Relaxed structures from a DFT study of cubic BN (F-43m) with S on 6.25% of the N sites (5.3×10²¹ cm⁻³); periodic array of neutral dopants, at the undoped r2SCAN lattice

They can include metastable forms, forms that only their symmetry keeps from distorting, and reference structures, such as a clean host or a free molecule. Many lattices were held, and may come from another functional.

A doped cell (B16N15S), relaxed in r2SCAN on the undoped crystal's lattice:
{"group": "I-43m", "cell": {"a": 7.219}, "sites": [["B", "8c", 0.1423, 0.1423, 0.8577], ["B", "24g", 0.1228, 0.1228, 0.3761], ["N", "6b", 0, 0, 0.5], ["N", "24g", 0.0013, 0.2538, 0.7462], ["S", "2a", 0, 0, 0]]}
